DFT results

DFT-PBEsol run on ZrNiSi2 [Pmn2_1, No. 31], +1% biaxial strain in the (001) plane finished: volume per atom = 14.2 Å³/atom
PET-MAD-S 1.6 (machine-learned potential) run on BaSrTiHfO6 [I-4, No. 82], +2% biaxial strain in the (110) plane finished: volume per atom = 13.6 Å³/atom
DFT-r2SCAN run on MgCdZn2Te4 [Cm], -0.75% biaxial strain in the (001) plane finished: volume per atom = 31.2 Å³/atom
PET-OMat-S (machine-learned potential) run on Li2AuSn [F-43m, No. 216] finished: volume per atom = 17.4 Å³/atom [expt.: volume = 16.68 Å³/atom (diffraction)]